Simulation summary

Compound, Symmetry, System, Theory, Remark, Result, experiment
hexagonal ZrRuP, -, "(10-10)-oriented surface, 22.2 Å film", GGA-PBEsol, -, average DOS within approximately ±0.2 eV of the Fermi level 0.644 states/eV per atom, -
LiNbO3-type LiTaO3, -, -, MACE-MPA-0+D3(BJ) (machine-learned potential), -, G_VRH 89.64 GPa; Hill Young's modulus E_H 218.1 GPa; stiffness matrix element C11 234.8 GPa; stiffness matrix element C12 54.32 GPa; stiffness matrix element C13 81.78 GPa; stiffness matrix element C33 252.0 GPa, "shear modulus = 92.02 GPa (trigonal, 298 K, Hill average of measured adiabatic single-crystal elastic constants), Young's modulus = 200 GPa (approximate value), C11 = 233 GPa (single crystal, 298 K, constant field), C12 = 46.5 GPa (at constant electric field, at about 296 K, from ultrasonic velocities, on a single crystal), C13 = 80 GPa (trigonal, single crystal, constant electric field), C33 = 275 GPa (single crystal, 298 K, constant field)"
MoFe2B4, Immm, "(001) surface, 12.5 Å film", GGA-PBEsol, -, average DOS within approximately ±0.2 eV of the Fermi level 0.514 states/eV per atom; spin polarization near E_F -47.26 %; largest on-site spin moment 1.582 μ_B, -
TiAl, "Pmmm, orthorhombic", "(1 1 0)-oriented surface, 9.5 Å film", GGA-PBEsol, -, average DOS within approximately ±0.2 eV of the Fermi level 1.144 states/eV per atom, -
Ga2AlP2As, "P3m1, trigonal", "Sn_As, 1 in 4", GGA-PBEsol, "doubtful: the moment doesn't fit the electron count, so bands are partly filled on this k-mesh", calculated ε(lowest unoccupied) − ε(highest occupied) 0.000 eV, -
SrPb2Al3Ge3H3, "R3, rhombohedral", -, PET-MAD-S 1.6 (machine-learned potential), -, G_VRH 25.47 GPa; Hill Young's modulus E_H 62.80 GPa; ω_max(Γ) of the simulation cell 1432 cm^-1; polycrystalline Poisson's ratio ν (Hill average) 0.233; longitudinal wave speed c_L in a polycrystal 3.618 km/s; transverse sound velocity v_t of the polycrystalline aggregate 2.135 km/s, -
Ga3AlIn2N6, "P31m, trigonal", "(10-10)-oriented surface, 9.9 Å film", HSE06@PBE, -, calculated band-gap energy 2.4 eV, -
SrGaAl2Si, "P-3m1, trigonal", "(11-20)-oriented surface, 4.2 Å film", r2SCAN meta-GGA, -, average DOS within approximately ±0.2 eV of the Fermi level 0.776 states/eV per atom, -
B27-TiB, -, "(0 1 0)-oriented surface, 4.6 Å film", GGA-PBE, -, workfunction 3.8 eV, -
Ta2NbC3, "P-3m1, trigonal", "neutral Nb_Ta, 24-atom cell, from the pure elements", GGA-PBEsol, -, defect formation energy 0.0 eV, -
V2Pt5NiSi8, "Pm, monoclinic", -, r2SCAN meta-GGA, -, atomic volume 15 Å³/atom, -
Ta6CN2, P-31m, "neutral N vacancy, 27-atom cell", GGA-PBEsol, -, average DOS within approximately ±0.4 eV of the Fermi level 0.448 states/eV per atom, -
BN, -, two-dimensional structure, HSEsol, -, calculated largest E_g near the Fermi energy 5.756 eV; calculated ε(lowest unoccupied) − ε(highest occupied) 5.756 eV, -
Pt3TeSSe4, Cm, -, r2SCAN+rVV10, -, average DOS within approximately ±0.4 eV of the Fermi level 0.205 states/eV per atom, -
high-pressure rhombohedral KO3Cl, -, "(11-20)-oriented surface, 5.7 Å film", HSE06@PBE, -, electron affinity 0.8 eV, -
AlRe3, "Fm-3m, cubic", -, PET-OMAD-S (machine-learned potential), -, atomic volume 14 Å³/atom, -